Simulation summary

SnNb$_3$O$_8$ (Pmmm) | r²SCAN | total magnetic moment per atom 0.0 μ_B/atom
cubic pyrochlore yttrium pyrogermanate | r²SCAN | volume 11 Å³ per atom [experimental value: Y2Ge2O7 (P43212): volume = 13.01 Å³/atom (295 K, diffraction)]